* La<sub>2</sub>GeI<sub>2</sub> (R-3m), P incorporated on the Ge sublattice, 1-in-7 replacement: vdW-DF theoretical maximum bandgap in the neighbourhood of the Fermi energy 0.424 eV, theoretical highest occupied to lowest unoccupied eigenvalue gap 0.000 eV
* Sc<sub>8</sub>C<sub>3</sub>N (R-3m), neutral C vacancy, 24 atoms per supercell: DFT-r2SCAN mean density of states in a window of roughly ±0.4 eV centred on E<sub>F</sub> 0.714 states/eV per atom
* platinum silicide (PtSi<sub>2</sub>) (Fm-3m): MACE-MPA-0 (machine-learned potential) Voigt–Reuss–Hill shear modulus 27.19 GPa, Hill-averaged Young's modulus 76.75 GPa, elastic stiffness constant C<sub>11</sub> 195.1 GPa, elastic stiffness constant C<sub>12</sub> 118.9 GPa, elastic stiffness constant C<sub>44</sub> 21.64 GPa, Poisson's ratio (Voigt–Reuss–Hill average) 0.411
* Mo-Ru-Al compound MoRu<sub>3</sub>Al<sub>2</sub> (Cmmm): WC mean density of states in a window of roughly ±0.4 eV centred on E<sub>F</sub> 0.394 states/eV per atom
* Ga3AlN2As2 (Cm), (010) surface, 3.5 Å film: HISS+SOC (remark: doubtful: this k-mesh is coarse for a metal) ionization energy 6.21 eV
* indium gallium aluminum nitride (In<sub>3</sub>GaAl<sub>2</sub>N<sub>6</sub>) (C2): DFT-HSE06 unit-cell parameter a 10.40 Å, length of lattice vector b 4.685 Å, unit cell dimension c 6.662 Å, calculated density 5.938 g/cm3, average nearest-neighbour interatomic distance 1.963 Å, β angle of the conventional unit cell 107.9 deg
* rhombohedral Sb2Te3 (R-3m), Cr substituting for Sb, 1 in 14: TASK net spin magnetic moment per cell 2.999 μ_B, largest local magnetic moment (spin contribution) 3.674 μ_B
* PtAu3 (Pmmm), (110) surface, 7.0 Å film: r²SCAN+SOC work function 5.35 eV
* ZrNiGe half-Heusler, P incorporated on the Ge sublattice, 1-in-8 replacement: r²SCAN+SOC ΔE<sub>sub</sub> -0.21 eV
* lithium barium niobium nitride (Li<sub>3</sub>Ba<sub>2</sub>NbN<sub>4</sub>) (C2/c): DFT-HSE06 calculated density 4.853 g/cm3, average nearest-neighbour interatomic distance 2.144 Å, unit-cell parameter a 11.21 Å, length of lattice vector b 5.630 Å, unit cell dimension c 11.01 Å, β angle of the conventional unit cell 118.9 deg [observed: a = 11.296, b = 5.673, c = 11.347 Å (single crystal, 296 K, single-crystal X-ray diffraction, on the paper's own axes)]
* ordered ScSe<sub>0.2</sub>S<sub>0.8</sub> (R-3m): DFT-HSE06 mean density of states in a window of roughly ±0.4 eV centred on E<sub>F</sub> 0.450 states/eV per atom
* HfGeSe<sub>4</sub> (I4<sub>1</sub>/a): DFT-r2SCAN E<sub>f</sub> -0.70 eV/atom
* GaAlS<sub>2</sub>Se (010) (Cm), slab thickness = 5.6 Å: HISS (remark: doubtful: the cells may differ in a second way, such as a distortion that only some of them made, so their differences needn't come from the stated change) theoretical E<sub>g</sub> 3.61 eV
* Sc-Zr-Al compound Sc<sub>2</sub>ZrAl<sub>5</sub> (I4/mmm), (100) facet, slab thickness = 10.2 Å: DFT-PBEsol E<sub>surf</sub> 1.49 J/m²
* Pd7Au2 (C2/m): optPBE-vdW V/N 16.1 Å3/atom
* USeO5 (P21/m), sheet, 1 layer: r²SCAN+D3(BJ) cleavage energy 0.40 J/m²